First-principles data

1. SnGe4C (Cm): PET-OMat-S (machine-learned potential) heat of formation 0.4 eV per atom
2. ordered Ge1.5Si1.5N4 (Pm), V_Ge^{0} center (site 1 of 3), 28-atom simulation cell: HSEsol theoretical maximum gap around the Fermi energy 2.479 eV, theoretical energy separation between the highest filled and lowest empty states 0.000 eV, total spin moment per cell 3.999 μB, maximum site-projected spin moment 0.779 μB
3. MgSr2B2O6 (C2/m): DFT (PBE) a-axis length 9.125 angstrom, b-axis length 5.191 angstrom, c-axis lattice parameter 6.197 angstrom, density 4.094 g cm⁻³, mean NN distance 1.674 angstrom, mean nearest-neighbour (NN) distance of magnesium for a coordination number of 6 2.116 angstrom; vs measured: a = 9.046, b = 5.158, c = 6.103 Å (single crystal, 113 K, single-crystal X-ray diffraction, on the paper's own axes)
4. NiLaSi (I4_1md), Co_Ni center, -1.5% biaxial strain in the (001) plane (indexed on the ordered cell), 1 in 10: DFT-LDA average DOS within approximately ±0.4 eV of the Fermi level 0.803 states/eV per atom
5. Zr3CN2 (Immm): DFT (PBE) (remark: doubtful: it includes the strain energy of another functional's geometry) heat of formation -1.6 eV per atom
6. InPt4Sb (C2/m), (010) surface plane, slab thickness = 5.9 Å: DFT (PBEsol) average DOS within approximately ±0.2 eV of the Fermi level 0.626 states/eV per atom
7. ZrSc2As2S2 (Pmmm), N_S center (next to 2 Sc and 2 Zr), 1-in-8 replacement: DFT-LDA average DOS within approximately ±0.4 eV of the Fermi level 0.368 states/eV per atom
8. ordered Ga0.5Al0.5As (Pmc2_1), (010) surface plane, slab thickness = 20.8 Å: DFT (PBE) (remark: doubtful: it includes the strain energy of another functional's geometry) specific surface energy 0.6 J/m^2
9. YLiS2 (R-3m), Y_i^{0} center, 28-atom simulation cell: DFT (PBEsol) theoretical maximum gap around the Fermi energy 1.510 eV, theoretical energy separation between the highest filled and lowest empty states 0.000 eV
10. SnBaF4 (P4/nmm), two-dimensional structure, 2L: DFT-LDA valence band maximum below the vacuum level 5.7 eV
11. ZrNiGe2 (Pmn21): DFT (PBEsol) V/N 16 Å^3/atom
12. Ga4In4AsP3Sb4 (P3m1): PET-OMat-S+D3(BJ) (machine-learned potential) V/N 28 Å^3/atom
13. NiCoFe, (100) surface slab, film thickness ca. 12 Å, {0001} surface in the underlying hexagonal setting: r2SCAN meta-GGA theoretical energy gap 0.0 eV
14. In4BAs2Sb3 (Cm), Pb substituting for In (next to 4 Sb), 1 in 12: DFT (PBEsol) a-axis length 7.485 angstrom, b-axis length 4.319 angstrom, c-axis lattice parameter 18.07 angstrom, average of the 4 shortest interatomic distances from the doping site 2.870 angstrom, per-atom volume change ΔV/V0 1.172 %
15. MgZrO3 (R3c), (11-20) surface, 5.3 Å film: DFT (PBE) E_vac − E_CBM 2.1 eV
16. In4Se3S (P3m1), neutral Se interstitial, 32-atom cell, from the pure elements: DFT (PBEsol) (remark: doubtful: it includes the strain energy of another functional's geometry) formation energy 1.7 eV
17. InY3P4 (Pm-3m), V_P^{0} center (next to 2 In and 4 Y), supercell size: 32 atoms, reference: pure elements: optB88-vdW (remark: doubtful: it includes the strain energy of another functional's geometry) formation energy 1.9 eV
18. BP (P63/mmc), sheet, 3 layers: MS2 theoretical Eg^dir 0.436 eV; vs measured: BP (F-43m): smallest direct gap = 4.25 eV (film, photo- and electroreflectance)
19. AlB2-type LuB2, (11-20) surface plane, slab thickness = 6.4 Å: DFT (PBEsol) work function φ 3.6 eV
20. GaAl4Sb5 (Imm2), (010) surface, 10.9 Å film: rev-vdW-DF2 theoretical energy gap 0.6 eV; vs measured: Al0.8Ga0.2Sb (alloy, F-43m): band gap = 1.49 eV (300 K, cast ingot, p-type 8.6e17 to 2.8e18 cm-3, optical)
21. trigonal Te (P3121), (10-11) surface, 14.8 Å film: PBE+D3(BJ) (remark: doubtful: it includes the strain energy of another functional's geometry) specific surface energy 0.8 J/m^2
22. Pb8SeS3Te4 (R-3m): PW91 (remark: doubtful: it includes the strain energy of another functional's geometry) heat of formation -0.5 eV per atom
23. ordered Si0.5Ge0.5 (P6_3mc), (10-10) surface plane, 13.6 Å slab, dangling bonds saturated with H: DFT (PBE) E_vac − E_CBM 3.7 eV
24. Co3Ti3Ge2Si (P3), V_Co^{0} center, 27-atom simulation cell: r2SCAN meta-GGA average DOS within approximately ±0.4 eV of the Fermi level 0.644 states/eV per atom
25. GeSb2Te4 (R-3m), Li_Ge center, 1-in-4 replacement: r2SCAN meta-GGA substitution energy E_sub -1.4 eV
26. TiSnS2Se2 (P2/m), sheet, 1 layer: DFT (PBEsol) work function φ 5.9 eV
27. Pd2CaGe2 (I4/mmm), (100) surface plane, slab thickness = 4.4 Å: optB88-vdW work function φ 4.3 eV
28. cubic Laves phase Pt2La: DFT (PBE) average DOS within approximately ±0.4 eV of the Fermi level 0.496 states/eV per atom
29. AlGa5P6 (C222), Si_P center (next to 4 Ga), 1-in-12 replacement: WC (remark: doubtful: it includes the strain energy of another functional's geometry) substitution energy E_sub 1.8 eV
30. TiSc2SiO7 (Cm): MACE-MPA-0 (machine-learned potential) shear modulus (VRH average) 58.26 GPa, Young's modulus E in the Hill approximation 153.2 GPa, highest zone-center phonon frequency of the computed cell 923.6 1/cm, mixing energy relative to Sc2Si2O7 and Sc2Ti2O7 in the C2/m structure 11.66 meV/atom, polycrystalline Poisson's ratio ν (Hill average) 0.314, longitudinal acoustic velocity (polycrystalline average) 8.056 km s⁻¹
31. GeSiN2O (P2_1), (001) surface plane, slab thickness = 14.4 Å: WC valence band maximum below the vacuum level 6.4 eV
32. LaTeF (P4/nmm), (100) surface plane, slab thickness = 6.4 Å: HSE06 hybrid DFT theoretical Eg^dir 1.604 eV